Simulation summary

Crystal  Symmetry  Functional  Result  observed
GdCo2B2  I4/mmm  r2SCAN meta-GGA  formation energy -0.48 eV atom⁻¹  -
Cu3S5  P2/m  the learned potential PET-MAD, at its own relaxed structure and not DFT's  MLIP-relaxed volume 17.57 A^3/atom; ML-potential energy of formation for structures optimised with the same potential -0.119 eV atom⁻¹; energy relative to competing phases from a machine-learning potential at its own optimized geometries 86 meV per atom  -
NaMg2PS  P3m1  r2SCAN meta-GGA  average volume per atom 21.6 A^3/atom  -
ZnMnO2  P3m1  r²SCAN+U  magnetic moment 0.00 μB/atom  -
antiperovskite Fe3RhN  Pm-3m  DFT (PBE)  max. atomic moment 2.40 μB; magnetisation μ0M 1.81 T; magnitude of the spin polarisation P at the Fermi energy 37 %; energy change from FM to the most stable non-FM ordering 46 meV per magnetic atom  saturation moment per atom = 1.66 μB (powder, saturation magnetisation)
Nb2O5  C2/m  r²SCAN+rVV10, harmonic  lowest Γ-point optical phonon frequency (r2SCAN, negative if imaginary) 123 cm⁻¹; highest zone-centre mode frequency from r²SCAN, neglecting LO–TO splitting 866 cm⁻¹; r2SCAN frequency of the softest cell-doubling mode (imaginary shown as negative) 44 cm⁻¹; softest unstable phonon frequency calculated with the r2SCAN functional (negative, or 0 if there is none) 0 cm⁻¹; phonon cutoff frequency from r2SCAN 984 cm⁻¹; average phonon frequency (r2SCAN) 386 cm⁻¹  highest zone-centre phonon = 995 cm⁻¹ (N, 298 K)
LiFeAs  P4/nmm  r2SCAN meta-GGA  density ρ 4.84 g cm⁻³; crystal binding energy relative to isolated atoms 3.53 eV atom⁻¹; total density of states (TDOS) at EF 0.076 per eV per atom  -
Hg7O6Cl2  P-1  r²SCAN+D4  density ρ 9.24 g cm⁻³  -
V5N4  I4/m  r2SCAN meta-GGA  average volume per atom 9.5 A^3/atom  -
LiScO2 (lithium scandium oxide)  I41/amd  AFQMC on the volume (with the RPA's size correction and r²SCAN's curve)  AFQMC bulk modulus 126 GPa; equilibrium volume V0 from auxiliary-field QMC 10.12 A^3/atom  -
RuGaAl  P4/nmm  r2SCAN meta-GGA  average volume per atom 13.8 A^3/atom  -
Be3(SO4)2Cl2  I-4  an optimally tuned hybrid  calculated band-gap energy 10.94 eV  -